DFT results

Fe3CoPt3Ni5 (space group Pmmm), applied [001]–[100] shear of +0.75% by DFT (PBEsol) => net spin moment 1.25 μ_B/atom
spinel iron chromite by HSE03 => net spin moment 0.29 μ_B/atom; vs experiment: saturation moment per atom = 0.1143 μB (powder)
Cd6ZnSeTe6 (space group Cm) by Stillinger-Weber (force field) => modulus of rigidity (Hill average) 21.22 GPa, VRH Young's modulus 55.10 GPa, Poisson's ratio from the Hill-averaged bulk and shear moduli 0.298, speed of sound (longitudinal, polycrystalline) 3.555 km s⁻¹, polycrystalline shear wave velocity 1.907 km s⁻¹, Debye temperature from elastic constants 199.3 K
Mg2CdZn5Se8 (space group R3m), -2% biaxial strain in the (0001) plane by DFT (PBEsol) => directional harmonic mean hole mass ⟨1/mh*⟩⁻¹ 0.425 m₀, strain energy 6.215 meV/atom, direction-averaged in-plane stress σip (positive for tension) -2.034 GPa
LiFeP (space group P4/nmm) by SCAN => density of states N(E) averaged over approximately EF ± 0.2 eV 0.476 states/eV per atom
boron arsenide (BAs), nanosheet by HSEsol => calculated VBM–CBM gap 1.18 eV
ordered Sn0.5Ge0.5Se0.5Te0.5, nanosheet, uniaxial strain of +0.8% in the sheet plane, transverse to the shortest primitive vector by HSE06@PBE (remark: doubtful) => EA 3.09 eV
ZrTi2TaSi8 (space group C222) by DFT (PBE) => formation energy per atom -0.52 eV/atom
beta-LiAl (space group Fd-3m) by DFT (PBE) => cell volume per atom 16.1 Å3/atom
ordered In0.5Ga0.5Sb0.75P0.25 (space group R3m), +3% uniaxial deformation along [11-20] by DFT (PBE) => σ (uniaxial, tension positive) 1.534 GPa
SnGe5N8 (space group R-3m), -0.8% biaxial strain in the (11-20) plane by r2SCAN meta-GGA => cell volume per atom 10.4 Å3/atom
Ge2InGaTe5 (space group P3m1) by rev-vdW-DF2 => unit-cell parameter a 4.201 Å, lattice constant c 16.63 Å, ρ_calc 6.323 g/cc, average nearest-neighbor distance ⟨dNN⟩ 2.889 Å, shortest Ge–X distance (X in the first shell) 2.908 Å, largest Ge–ligand distance in the first coordination shell 3.025 Å